First-principles data

compound; symmetry; case; method; remark; result; observed
monoclinic TaLaO₄; -; Sc on the Ta site (Sc_Ta), on 1 of 4 sublattice sites; r²SCAN; -; "lattice constant a 7.609 Å; lattice constant b 5.615 Å; lattice constant c 7.907 Å; mean distance from the doped site to its 6 nearest neighbours 2.103 Å; change in volume per atom 1.436 %"; -
Ti₈C₂N₃; C2/m; -; PET-OMAD-S (machine-learned potential); -; lowest optical phonon at the zone centre (negative if imaginary) 234.3 cm⁻¹; -
LaBS₃; P2₁/m; (1 0 0) face, 10.0 Å thick film; TASK; -; calculated smallest direct gap 2.639 eV; bulk LaBS3 (Pna21): band gap 2.9 eV (powder, diffuse reflectance)
Fe₃O₄; I4₁/amd; In on the Fe site (In_Fe) (6-fold site), on 1 of 12 sublattice sites; HSE12; -; "net spin moment of the cell 51 μB; largest spin moment on one atom 4.242 μB"; -
AgYCaS₃; P2₁/m; (1 0 0) face, 14.6 Å thick film; r²SCAN+SOC; doubtful: it includes the strain energy of another functional's geometry; surface energy 0.91 J/m2; -
BeCsF₃; P2₁2₁2₁; (0 0 1) face, 6.5 Å thick film; r²SCAN; -; electron affinity 0.31 eV; -
Cu₈Co; I4/mmm; (0 0 1) face, 7.1 Å thick film; GGA-PBEsol; doubtful; net magnetic moment 0.06 μB/atom; -
TaTe₄; C2/c; Ag on the Ta site (Ag_Ta), on 1 of 6 sublattice sites; DFT-LDA; doubtful: it includes the strain energy of another functional's geometry; substitution energy 3.23 eV; -